Band gap: theory against experiment

Dy4GaSbS9 (Aea2): calculated: r²SCAN+U, with Dy³⁺ and U = 5 eV, on the r²SCAN structure 2.50 eV | lab: 2.58 eV (orthorhombic)
SnBr2 (Pnma): calculated: DFT-LDA 2.25 eV; DD-RSH-CAM with spin-orbit coupling 3.58 eV; GW (G0W0@LDA) 3.44 eV; GW (G0W0@r²SCAN) 3.59 eV; r²SCAN+rVV10 2.71 eV | lab: 3.4 eV; 3.5 eV (single crystal, 300 K, optical absorption)
Bi2ZnO6 (P42/mnm): calculated: GGA-PBEsol 0.00 eV; HSE06 hybrid DFT 0.51 eV; GGA-PBE 0.00 eV; DFT-LDA 0.00 eV; GW (G0W0@HSE06) 0.89 eV | lab: 1.53 eV (optical gap, diffuse reflectance)
C22H14 (P21): calculated: r²SCAN+rVV10 2.41 eV; HSE06 hybrid DFT 2.97 eV | lab: 3.2 eV (optical gap, 20 K, transmission EELS)